Formula & Space group & System & Method & Result & lab value \\
\hline
YNiC2 & Amm2 & - & DFT-PBEsol & density of states within about 0.2 eV of the Fermi level 0.312 states/eV per atom; mean Fermi velocity 3.581 10⁵ m/s; Drude plasma energy (mean over directions) 3.115 eV; resistivity times mean free path, ρλ (mean over directions) 20.71 10⁻¹⁶ Ω m² & - \\
hcp Ag & - & +3% uniaxial strain along [1-100], other dimensions held & DFT-PBEsol & density of states within about 0.2 eV of the Fermi level 0.292 states/eV per atom; mean Fermi velocity 12.86 10⁵ m/s; Drude plasma energy (mean over directions) 8.915 eV; resistivity times mean free path, ρλ (mean over directions) 8.482 10⁻¹⁶ Ω m²; uniaxial stress, positive in tension 4.545 GPa & unstrained Ag (Fm-3m): plasma energy 8.9 eV (Drude fit to optical data) \\
Ta3Mo & P4/mmm & - & DFT (r2SCAN) & density of states within about 0.2 eV of the Fermi level 1.079 states/eV per atom; mean Fermi velocity 5.563 10⁵ m/s & - \\
HfZn2 & Fd-3m & on the lattice of HfW2 & DFT-PBEsol & density of states within about 0.2 eV of the Fermi level 1.179 states/eV per atom; Drude plasma energy (mean over directions) 3.958 eV; resistivity times mean free path, ρλ (mean over directions) 9.282 10⁻¹⁶ Ω m² & - \\
AuCu2In & P3m1 & - & DFT-PBEsol & density of states within about 0.2 eV of the Fermi level 0.264 states/eV per atom; shear modulus (Hill average) 24.86 GPa; Young's modulus (Hill average) 69.72 GPa; elastic constant C11 142.8 GPa; elastic constant C12 111.1 GPa; elastic constant C13 99.17 GPa & - \\
WIrGe2 & Fm-3m & - & DFT (r2SCAN) & density of states within about 0.2 eV of the Fermi level 0.552 states/eV per atom; mean Fermi velocity 5.106 10⁵ m/s; shear modulus (Hill average) 59.92 GPa; Young's modulus (Hill average) 165.3 GPa; elastic constant C11 384.4 GPa; elastic constant C12 150.6 GPa & - \\
InZnSb & P4/nmm & - & DFT-PBEsol & density of states within about 0.2 eV of the Fermi level 0.358 states/eV per atom; Drude plasma energy (mean over directions) 5.785 eV; Drude plasma energy (in the basal plane) 6.478 eV; Drude plasma energy (along c) 4.056 eV; resistivity times mean free path, ρλ (mean over directions) 14.44 10⁻¹⁶ Ω m²; resistivity times mean free path, ρλ (in the basal plane) 11.72 10⁻¹⁶ Ω m² & - \\
Cu3Sn & Pm-3m & - & DFT-PBEsol & density of states within about 0.2 eV of the Fermi level 0.282 states/eV per atom; mean Fermi velocity 10.91 10⁵ m/s; shear modulus (Hill average) 45.68 GPa; Young's modulus (Hill average) 122.7 GPa; elastic constant C11 177.0 GPa; elastic constant C12 106.8 GPa & Cu3Sn (Cmcm): Young's modulus 134.2 GPa (nanoindentation); Cu3Sn (Pmmn): shear modulus 41.69 GPa (293 K, from Young's modulus and Poisson's ratio measured in compression) \\